Calculated properties

1. copper tantalum oxide (CuTaO3) (space group R-3c, rhombohedral): HSE06 calculated minimum direct band gap 2.14 eV; vs expt.: band gap 2.23 eV (powder, diffuse reflectance)
2. YAl7N8 (space group Cm): the study of doping limits (r2SCAN, against HSE06's band edges) upper limit of the Fermi level under n-type doping, measured down from the CBM -0.07 eV, p-type doping limit relative to the valence band maximum 0.69 eV
3. PbSb2O6-type CaSb2O6 (space group P-31m, trigonal): r2SCAN+rVV10 magnetic moment 0.0 μ_B/atom
4. V-Fe compound VFe4 (space group Fmmm, orthorhombic), (101) face: r2SCAN electron work function 3.8 eV
5. Sc5GeTe4 (space group R-3m), (01-12) surface: r2SCAN+rVV10 surface energy σ 0.9 J/m²
6. epsilon-Cu3Sn (space group Pmmn, orthorhombic), (001) face: r2SCAN molecular CO2 adsorption energy (DFT, r2SCAN) -0.09 eV
7. La4SeS2 (space group R-3m): r2SCAN E_form -2.0 eV per atom
8. zirconium nitride (Zr6N5) (space group C2/m, monoclinic), Li_i: r2SCAN single-atom lithium binding energy in the host -3.49 eV, voltage on addition of one Li atom -3.49 V, change in cell volume induced by one extra lithium atom 8.7 Å^3, Li-induced change in net cell magnetic moment (one atom added) 0.00 μB
9. Hf4AlC2 (space group Cmcm), dilute P solute: r2SCAN solution energy of P on the C site -2.37 eV, C-site substitutional solution enthalpy of P at solute saturation 0.67 eV, relaxation volume of P on the C site 11.4 Å^3
10. cerium plutonium oxide (Ce6PuO12) (space group R-3, rhombohedral): r2SCAN magnetic moment 0.4 μ_B/atom
11. Ni-Cu compound NiCu2 (space group P-3m1, trigonal), (10-10) face, spin-unpolarized: PBEsol surface energy σ 2.2 J/m²
12. PrAgOSe (space group P4/nmm): HSE06 ρ_calc 7.20 g/cm3, energy above the lowest-energy combination of other phases -18 meV/atom
13. Mn-Rh-In compound MnRh4In3 (space group P4/mmm, tetragonal): r2SCAN+rVV10 ρ_calc 10.70 g/cm3, energy above the lowest-energy combination of other phases 0 meV/atom, cohesive energy E_c 4.85 eV per atom, D(E_F) 0.19 per eV per atom
14. In31VN32 (space group Pm-3m): r2SCAN atomic volume 13 Å³/atom
15. TiTaSi (space group Fddd), interstitial B: r2SCAN single-atom boron binding energy in the host -1.25 eV, change in cell volume induced by one extra boron atom 7.2 Å^3, B-induced change in net cell magnetic moment (one atom added) 0.00 μB
16. CaAs2O6 (space group P-31m, trigonal): r2SCAN+rVV10 calculated minimum direct band gap 4.84 eV